First-principles data

compound; space group; case; functional; remark; result; measured
Ga3AlN3As; P3m1; -; DFT (PBE); -; "lattice constant a 3.354 Å; cell parameter along the c axis 11.47 Å; crystal density 5.247 g/cc; mean nearest-neighbour (NN) spacing 2.035 Å"; -
LiNi; Pm-3m; -; DFT (PBEsol); doubtful; "mean nearest-neighbour (NN) spacing 2.416 Å; average nearest-neighbor distance at the 8-coordinate Ni site 2.416 Å"; -
SnMo2ReS8; P-6m2; -; revPBE; -; "mean density of states in a window of roughly ±0.4 eV centred on E_F 0.258 states/eV per atom; spin polarization near E_F 11.81 %; maximum site-projected spin moment 0.345 Bohr magnetons"; -
LaYCo4Au4As4; Pm; ε_[100] = +2%, uniaxial; PW91; -; calculated bandgap energy 0.00 eV; -
TiSiO4; P2; (010) biaxial strain, ε = +3%; PBEsol0; -; calculated bandgap energy 6.00 eV; -
TiPdSi2; Pmc2_1; ε_[001] = -2.4%, uniaxial; SevenNet-l3i5 (machine-learned potential); doubtful: it relaxed to a cell whose proportions differ from the given one's by over 8%; cell volume per atom 14.9 Å^3/atom; -
TiSiN2O; Cc; (010) biaxial strain, ε = +1.2%; DFT (r2SCAN); -; calculated bandgap energy 2.75 eV; -
Ta2SiC; P4/mmm; -; DFT (PBE); -; bulk modulus 212 GPa; -
AuIn; R-3m; -; DFT (PBEsol); -; "mean density of states in a window of roughly ±0.2 eV centred on E_F 0.357 states/eV per atom; avg. Fermi velocity v_F 12.63 10⁵ m/s"; -
SrSeO4; F-43m; -; HSE06@PBE; -; calculated bandgap energy 4.75 eV; -
CuBSe2; P3m1; -; DFT (PBEsol); -; "mean density of states in a window of roughly ±0.2 eV centred on E_F 0.263 states/eV per atom; avg. Fermi velocity v_F 3.604 10⁵ m/s"; -
Li2PtPdZn4; R-3m; ε_[11-20] = -3%, uniaxial; DFT-LDA; -; cell volume per atom 13.1 Å^3/atom; -
FeVO4-II; -; -; revTPSS; not the ground state; maximum site-projected spin moment 4.013 Bohr magnetons; FeVO4 (P-1): ordered moment 4.51 μB (for Fe, the largest of three sites, along the ellipse's major axis, at 2 K, by neutron diffraction)
dolomite-type SrB2SnO6; R-3; -; DFT (PBE); -; "lattice constant a 5.000 Å; cell parameter along the c axis 17.11 Å; crystal density 4.357 g/cc; mean nearest-neighbour (NN) spacing 1.575 Å; shortest bond length from O to its first coordination sphere 1.387 Å; largest O–ligand distance in the first coordination shell 1.387 Å"; a = 4.941, c = 16.768 Å (diffraction)
Si2SbAsTe5; P3m1; P3m1 configuration, 10% heteroatomic pairs; MACE-MPA-0 (machine-learned potential); doubtful: it includes the strain energy of another functional's geometry; formation energy per atom 0.04 eV per atom; -
Hf2Ta3V2C7; R3m; (0001) biaxial strain, ε = +2.4%; optB88-vdW; -; mean density of states in a window of roughly ±0.4 eV centred on E_F 0.350 states/eV per atom; -
ordered Cd0.5Hg0.5Br2; -; two-dimensional structure; DFT (PBEsol); -; valence band maximum below the vacuum level 7.15 eV; -
CaSnO2; P4mm; -; PBE+D3(BJ); doubtful; cell parameter along the c axis 4.322 Å; -
ordered InTe0.5Se0.5; R3m; -; PBE+D3(BJ); -; cell volume per atom 32.2 Å^3/atom; -
LiAlCr4S8; F-43m; -; DFT (PBE); -; "crystal density 3.272 g/cc; mean nearest-neighbour (NN) spacing 2.340 Å; lattice constant a 10.04 Å; average nearest-neighbor distance at the 4-coordinate Li site 2.377 Å"; -
Ta2NbCN2; Pm; -; DFT (PBEsol); -; mean density of states in a window of roughly ±0.2 eV centred on E_F 0.224 states/eV per atom; -
cubic perovskite CaNbO3; Pm-3m; constrained to the SrNbO3 lattice; DFT (r2SCAN); -; mean density of states in a window of roughly ±0.2 eV centred on E_F 0.249 states/eV per atom; -
2H-GaSb; -; +2% biaxial (10-10) strain at constant perpendicular cell length; DFT (PBEsol); -; "E_strained − E_unstrained 7.803 meV atom⁻¹; average in-plane normal stress (+ tensile, − compressive) 2.276 GPa"; -
MnP-type NiSi; -; -3% biaxial (001) strain at constant perpendicular cell length; rSCAN; -; calculated bandgap energy 0.00 eV; unstrained NiSi (Pnma): band gap 0 eV (a metal, no gap)